Q: What does GFN1-xTB (tight binding) give for Ir7Sn [Fm-3m]?
A: The mean atomic volume is 15 Å³ per atom.

Q: What does GGA-PBEsol give for Cu2PbAs2 [I-42d]?
A: The mean atomic volume is 21 Å³ per atom.

Task: estimate the LDA result for C28H26N4S4 [P-1].
Answer: mean atomic volume 9 Å³ per atom
Measurements on C28H26N4S4 (P-1) find a volume of 10.55 Å³/atom (133 K, diffraction).

Q: What does GGA-PBEsol give for CdB2O4 [I4/m]?
A: The mean atomic volume is 10 Å³ per atom.

Q: What does HSE give for K2CdSiTe4 [Fmm2]?
A: The mean atomic volume is 34 Å³ per atom.

Task: estimate the r²SCAN result for TaTi3Co12 [Immm] (remark: doubtful).
Answer: mean atomic volume 12 Å³ per atom

Q: What does HSE give for NiPd3 [Cmmm]?
A: The mean atomic volume is 14 Å³ per atom.

Q: What does PET-MAD-S 1.6 (machine-learned potential) give for Ni2AuCuIn8 [P422]?
A: The mean atomic volume is 20 Å³ per atom.

Q: What does PET-OMAD-S (machine-learned potential) give for CuAuInAlTe4 [I-4] (biaxially strained by +1.6% in the (110) plane)?
A: The mean atomic volume is 30 Å³ per atom.

Task: estimate the rev-vdW-DF2 result for SeBr3 [Cm] (under an applied pressure of 3 GPa).
Answer: mean atomic volume 27 Å³ per atom

Task: estimate the rev-vdW-DF2 result for H3CdSI3 [P1].
Answer: mean atomic volume 29 Å³ per atom

Task: estimate the SevenNet-l3i5 (machine-learned potential) result for Hf3IrPdIn3 [P-6].
Answer: mean atomic volume 20 Å³ per atom